Computed values

With vdW-DF-cx, we obtain for B2 AuMg (-0.8% axial strain in the [001] direction) a cell volume per atom of 17.4 Å³/atom. Measurements on unstrained AuMg (Pm-3m) find a volume of 17.31 Å³/atom (diffraction).

With DFT (PBEsol), we obtain for AlBNP (P3m1) a cell volume per atom of 11.4 Å³/atom.